Simulation summary

Au1 Cs1 Se1 (space group Cmcm), +3.6% axial strain along [100] at fixed cross-section by PBE (remark: without LO-TO splitting) => top optical phonon 222 cm⁻¹
S7 Se1 Sn2 Ti2 (space group P3m1) by PET-OMat-S+D3(BJ) (machine-learned potential) => volume 21 Å³ per atom
ScRuPd (space group Imma) by MACE-MPA-0 (machine-learned potential) (remark: without LO-TO splitting) => top optical phonon 268 cm⁻¹
NbSiC2 (space group R3m), -1.5% uniaxial strain along [1-100] by PBEsol => lattice constant c 16.62 Å, density 5.002 g/cm³, mean distance to the nearest neighbour 1.945 Å, shortest distance from Nb to its first shell of neighbours 2.036 Å, longest distance from Nb to its first shell of neighbours 2.158 Å, mean transverse strain 0.366 %
Ga1 N2 Sc1 (space group P3m1) by GW (G₀W₀@PBEsol) => calculated smallest direct gap 3.232 eV
Co2 Si2 Ti1 V1 (space group Pmn21), (001) plane strained biaxially by +1.5%, remaining dimensions unchanged by PBE => density of states within about 0.4 eV of the Fermi level 0.836 states/eV per atom, energy relative to the unstrained cell 7.549 meV/atom, mean in-plane stress, positive in tension 6.142 GPa
wurtzite SiC, starting prototype: wurtzite by PBE => volume 11 Å³ per atom [experiment: volume = 10.34 Å³/atom (diffraction)]
Ge1 Si2 (space group Imma), 4.5 GPa by GFN1-xTB (tight binding) => lowest optical phonon at the zone centre (negative if imaginary) 78.55 cm⁻¹
Al1 N4 Sc3 (space group I4/mmm), (001) plane strained biaxially by +1%, remaining dimensions unchanged by PBEsol => mean distance to the nearest neighbour 2.149 Å, shortest distance from N to its first shell of neighbours 2.087 Å, longest distance from N to its first shell of neighbours 2.265 Å
S2 Se2 Ta1 V1, 2D sheet by PBE => net moment 0.2 μB per atom
Ge1 Se2 Sn1, 2D sheet by PBEsol (remark: doubtful) => ionization potential 4.5 eV
Bi2 Sb2 Se3 Te3, 2D sheet by HSE06 (remark: doubtful) => ionization potential 5.9 eV
GeSiN2O (space group P21), +1.5% biaxial strain in the (100) plane, other dimensions held by PBE => calculated band gap 3.3 eV
Mo1 Re1 Te4 (space group Cm), under +0.75% shear between [010] and [100] by PBE+D3(BJ) => calculated band gap 0.0 eV
Al4 S1 Se2 Te1 (space group P31m) by PBE+D3(BJ) => hole mass (harmonic mean over directions) 0.432 m_e, energy relative to the P3m1 order -26.14 meV/atom
Ag2 O21 Ta8 (space group C2/m) by HSE06@PBE => calculated smallest direct gap 4.276 eV
Mo1 N3 Ta1 W1 (space group R3) by r2SCAN => lowest optical phonon at the zone centre (negative if imaginary) 151.2 cm⁻¹
C7 Si1 (space group P-43m), under biaxial strain of +2% in the (001) plane by PET-MAD-S 1.6 (machine-learned potential) => energy relative to the unstrained cell 14.13 meV/atom, mean in-plane stress, positive in tension 16.02 GPa
InAl5P6 (space group Cm), -1% uniaxial strain along [010] by GFN1-xTB (tight binding) => volume 22 Å³ per atom
Sn1 Te2 Zn1 (space group R-3m) by LDA => volume 26 Å³ per atom
O6 Pb1 Ta2 (space group R3) by HSE06@PBE => calculated band gap 4.7 eV
Cu3 Ru1 Ti2 W2 (space group I4mm) by PBE => volume 15 Å³ per atom
HfNbV2O8 (space group C2/m), no spin by PBE => energy relative to the ferromagnetic start 349.2 meV per V atom
Hf1 O4 Ti1 (space group F-43m), under biaxial strain of -0.5% in the (001) plane by PET-MAD-S 1.6 (machine-learned potential) => energy relative to the unstrained cell 0.179 meV/atom, mean in-plane stress, positive in tension -0.213 GPa